- Bi1 Mg1 O3 [R-3], -1% (10-10) biaxial strain: LDA calculated band gap 0.77 eV
- HfGeO4 (hafnium germanate) [Cmmm], 5 GPa: PBEsol calculated band gap 1.72 eV
- CaMoO4 (calcium molybdate) [P2/c]: HSE06 volume 13.0 Å3/atom [experiment: CaMoO4 (I41/a): volume 12.99 Å³/atom (298 K, diffraction)]
- γ-Si3N4 [Fd-3m], +3.6% shear strain between [001] and [110]: HSE06+BSE index of refraction n at a wavelength of 589 nm accounting for electron-hole attraction 2.333 [experiment: unstrained Si3N4 (amorphous): refractive index 2.05 (298 K)]
- Co2AuSn2 [P3m1], at 3 GPa: revTPSS magnetic moment per atom 0.25 μ_B/atom
- Cu4 Mg1 Y1 [F-43m]: HSE12s calculated band gap 0.00 eV
- Ge1 Hf2 [I4/mcm], sheared by +3% between the [001] and [110] axes: r2SCAN (remark: without LO-TO splitting) highest optical phonon frequency at Γ 252 1/cm
- Ir1 Rh2 V1 [P4/mmm]: PBEsol formation energy per atom -0.43 eV atom⁻¹
- Al1 As1 Ca3 O3 [P63/mmc]: DD-RSH-CAM calculated band gap 1.99 eV
- Br6 Cd1 Cs1 Lu1 [P312]: r2SCAN volume 40.4 Å3/atom
- La1 Na2 S3 Sc1 Se1 [Pm], at the lattice parameters of Na2YScSeS3: r2SCAN static εr 14.8
- Pt2 Rh1 Sn2 [P-3m1]: vdW-DF3-opt1 average DOS within approximately ±0.2 eV of the Fermi level 0.568 states/eV per atom
- Al2 Si1 Zr1 [I-4m2]: r2SCAN phonon-limited basal-plane resistivity at 300 K 27.78 μΩ cm, phonon-induced electrical resistivity in the c direction at 300 K 60.79 μΩ cm, electron-phonon coupling strength λ 0.247, electron mean free path at 300 K 12.58 nm
- GaAlN2 [P-4m2]: SG4 calculated band gap 2.68 eV
- Mg1 S4 Zn3 [Pm]: HSE06 calculated band gap 3.53 eV [experiment: Zn0.75Mg0.25S (alloy, P63mc): band gap 3.95 eV (film, 300 K, optical transmission)]
- B1 In2 La1 Ru2 [P4/mmm]: SCAN volume 18.5 Å3/atom
- Co1 Ga1 Mn2 [P4mm]: MACE-MPA-0 (machine-learned potential) formation energy per atom -0.15 eV atom⁻¹
- Cd1 Se1 Te4 Zn4 [Imm2]: LDA calculated minimum direct band gap 0.766 eV
- In1 Si2 [R-3m], at the lattice parameters of InGa2: OFR2 average DOS within approximately ±0.2 eV of the Fermi level 0.479 states/eV per atom, average Fermi velocity 7.802 10⁵ m/s
- B1 yttrium nitride, sheared by +2.4% between the [001] and [110] axes: rVV10 lowest Γ-point phonon frequency excluding acoustic modes (imaginary reported as negative) 179.4 1/cm
- B2 Ta2 V1 [P4/mbm]: PBEsol bulk modulus 281 GPa
- Ca1 Hf1 Sb1 [P4/nmm]: r2SCAN (remark: doubtful) Drude ħω_p (c-axis component) 0.786 eV, bulk resistivity × MFP, c direction 489.7 10⁻¹⁶ Ω m²
- Ge1 Pd2 [P4/nmm]: PBEsol volume 15.1 Å3/atom
- Mg1 Se7 Y4 [Cm], +3% strain along [010], no Poisson relaxation: HSE06 calculated band gap 1.51 eV
- Ga7 P6 Sb1 [R3m]: PBEsol formation energy per atom -0.33 eV atom⁻¹
- Ag5 Hf1 [P4/mmm], +2% (001) biaxial strain: optB88-vdW average DOS within approximately ±0.2 eV of the Fermi level 0.598 states/eV per atom, average in-plane normal stress (+ tensile, − compressive) 1.255 GPa
- MgZnO2 [P-6m2], at 3 GPa: WC calculated band gap 1.20 eV [experiment: Mg0.5Zn0.5O (alloy): band gap 4.5 eV (film, metastable solid solution)]
- Al3 N1 O6 P1 Sc3 [Cm]: EV93 average electronic part of the relative permittivity 5.411, orientationally averaged refractive index in the long-wavelength limit 2.326
- HgMg3S4 [P-4m2]: PBEsol elastic stiffness constant C13 52.25 GPa, elastic stiffness constant C33 66.36 GPa, elastic stiffness constant C44 26.27 GPa, Poisson's ratio from the Hill-averaged bulk and shear moduli 0.366, speed of sound (longitudinal, polycrystalline) 4.770 km s⁻¹, polycrystalline transverse sound velocity 2.196 km s⁻¹
- FePtNi [I4mm], +0.8% biaxial strain in the (110) plane: MS1 magnetic moment per atom 1.35 μ_B/atom
- As1 Sc1 Te1 Y1 [R3m]: PBEsol θD^el 332.9 K
- Hf2Si (dihafnium silicide) [I4/mcm], -2% strain applied along the [110] axis: r2SCAN lowest Γ-point phonon frequency excluding acoustic modes (imaginary reported as negative) 107.5 1/cm